First-principles data

CdMgS2(11-20) (P3m1, trigonal), 6.1 Å film by PBEsol -> E_vac − E_CBM 3.64 eV
Cu5Zn(10-10) (P-3m1, trigonal), 4.4 Å film by BLYP (remark: doubtful: it includes the strain energy of another functional's geometry) -> γ_surf 1.14 J/m²
As2S3, neutral arsenic-site vacancy (V_As) (site 3 of 4) in a sheet, 20-atom cell, S-rich by PET-MAD-S 1.6 (machine-learned potential) -> formation energy E_f 1.21 eV
ε-Cu3Sn (Pmmn, orthorhombic) by LDA (remark: doubtful: it includes the strain energy of another functional's geometry) -> formation energy 0.03 eV/atom [experiment: formation enthalpy -32.8 kJ/mol, or -0.085 eV/atom (orthorhombic Cu3Ti type)]
Ti2HgSn, (110)-oriented film, about 7 Å thick ({101} on the underlying tetragonal axes), with Zn for the outermost Hg by revPBE -> calculated electronic band gap 0.00 eV
V2FePd(110) (P4/mmm, tetragonal), 7.6 Å film by PET-OMat-S (machine-learned potential) -> γ_surf 2.27 J/m²
In3GaSe3S (Cm, monoclinic), two-dimensional (2D) nanosheet, 1 layer by LDA -> calculated electronic band gap 1.37 eV
Ga2Al2As3Sb (R3m, rhombohedral), neutral antisite aluminum on the gallium sublattice (Al_Ga) (next to 4 As), 32-atom cell, from the pure elements by PBEsol (remark: doubtful: it includes the strain energy of another functional's geometry) -> formation energy E_f -0.27 eV
hexagonal CsCdBr3(10-10), 6.6 Å film by LDA -> calculated electronic band gap 3.04 eV [experiment: bulk CsCdBr3 (P63/mmc): optical gap 4.1 eV (experimental value quoted from earlier work)]
HfZrTi2O8 (Pm), neutral O vacancy (site 3 of 8), 24-atom cell, from the pure elements by PBE (remark: doubtful: it includes the strain energy of another functional's geometry) -> formation energy E_f 5.73 eV
spinel Na2MoO4, substitutional tantalum impurity at the molybdenum site (Ta_Mo), 1 in 4 by r²SCAN -> cell spin magnetic moment 1 μ_B, maximum site-projected spin moment 0.206 μ_B
WMo2 (C2/m, monoclinic), substitutional lead impurity at the molybdenum site (Pb_Mo) (next to 4 Mo and 4 W), 25% Pb by r²SCAN -> a 9.874 Å, b lattice parameter 4.542 Å, c-axis length 5.575 Å, mean dopant–neighbour distance over the 8 closest atoms 2.851 Å, volume change per atom 6.685 %
MgCdSnSiO6 (R3, rhombohedral), substitutional gold impurity at the magnesium site (Au_Mg), 1 in 4 by LDA (remark: doubtful: it includes the strain energy of another functional's geometry) -> substitution energy E_sub 8.23 eV
L10 NiFe(110), 5.2 Å film by PBEsol (remark: doubtful) -> spin polarisation of the electronic states near the Fermi level -58.92 %
MgInAlO4(11-20) (R3m, rhombohedral), 8.3 Å film by PBE0 -> calculated electronic band gap 3.99 eV
BaCaTiNbO6 (P4mm) by PBE -> formation energy -2.97 eV/atom
Mg2Pb2SSe3 (P1, triclinic), neutral sulfur-site vacancy (V_S) (next to 3 Mg and 3 Pb), 32-atom cell by HSE06@PBE -> calculated maximum bandgap in the neighbourhood of the Fermi energy 0.772 eV, calculated energy separation between the highest filled and lowest empty states 0.772 eV
MoSeTe (P-3m1, trigonal), two-dimensional (2D) nanosheet, 1 layer by LDA (remark: doubtful) -> E_vac − E_CBM 4.34 eV
rutile RhO2 by MACE-MPA-0 (machine-learned potential) -> formation energy -0.94 eV/atom [experiment: formation enthalpy -245 kJ/mol (extrapolated from measurements at 850 to 1,050 K, at 298 K, from a solid-state electrochemical cell's emf)]
CoPtGeSi(100) (P2_1, monoclinic), 14.4 Å film by PBE -> γ_surf 0.68 J/m²
alpha-SnO (P4/nmm), sheet, 5 layers by r2SCAN+rVV10 -> cleavage energy Ecl 0.53 J/m²
PdCu2O4 (C2/c, monoclinic), neutral copper-site vacancy (V_Cu) (site 1 of 2), 28-atom cell, from the pure elements by MACE-MPA-0 (machine-learned potential) -> formation energy E_f 1.74 eV
body-centered cubic Au, neutral oxygen at an interstitial site (O_i), 32-atom cell by PBE -> maximum atomic displacement in the host lattice 0.359 Å
Fe3Ni2(0001) (R-3m, rhombohedral), 8.2 Å film by PBE -> γ_surf 2.23 J/m²
In2AlAs2Sb (P3m1), Si substituting for Sb, under -1.6% of biaxial strain in the (0001) plane (on the ordered crystal's own axes), 1 in 4 by PBEsol -> a 4.240 Å, c-axis length 10.62 Å, mean dopant–neighbour distance over the 4 closest atoms 2.551 Å, volume change per atom -0.685 %
TaNbC2 (P-6m2) by PBEsol -> near-Fermi-level density of states (DOS, window half-width ≈ 0.2 eV) 0.832 states/eV per atom, average Fermi velocity 3.354 10⁵ m/s
B1 ScN(001), 6.7 Å film by PBE -> VBM depth below vacuum 3.57 eV
Hg3Zn2CdS3Se3(10-10) (P31m, trigonal), 12.4 Å film by r²SCAN -> E_vac − E_CBM 4.60 eV
Al2PSb (Cm) by PBEsol -> G_Hill 35.16 GPa, Young's modulus (Voigt–Reuss–Hill average) 89.48 GPa
SnO2 (P3_121, trigonal) by HSE06 -> calculated maximum bandgap in the neighbourhood of the Fermi energy 3.446 eV, calculated energy separation between the highest filled and lowest empty states 3.446 eV [experiment: SnO2 (P42/mnm): band gap 3.6 eV (n-type)]
LiCuClBr(11-20) (P3m1, trigonal), 7.8 Å film by PET-MAD-S 1.6 (machine-learned potential) -> γ_surf 0.12 J/m²
LaPd5 (P6/mmm), neutral La vacancy, 36-atom cell, Pd-rich by rSCAN (remark: doubtful: it includes the strain energy of another functional's geometry) -> formation energy E_f 2.61 eV